Compound; Space group; System; Method; Cell volume per atom [A^3/atom]; expt.
Al2GaInP4; Amm2; -; TPSS; 22; -
MoWS3Se; P3m1; pressurized to 2 GPa; GFN1-xTB (tight binding); 17; -
Ru2Nb3Ta3C4; P-3m1; uniaxial strain ∥ [1-100]: +2%; MACE-MPA-0 (machine-learned potential); 13; -
Sn4NiTm2; Cmcm; -; PBE; 23; -
kesterite ZnCu2GeSe4; -; (100)-plane biaxial strain: -4.5%; LDA; 20; unstrained ZnCu2GeSe4 (I-42m): volume 21.73 Å³/atom (diffraction)
AuPt; Fd-3m; -; PET-OMAD-S (machine-learned potential); 16; -
Zr2CAl MAX phase; -; -; revPBE; 18; -
Al4GaAs5; R3m; -; PBEsol; 23; -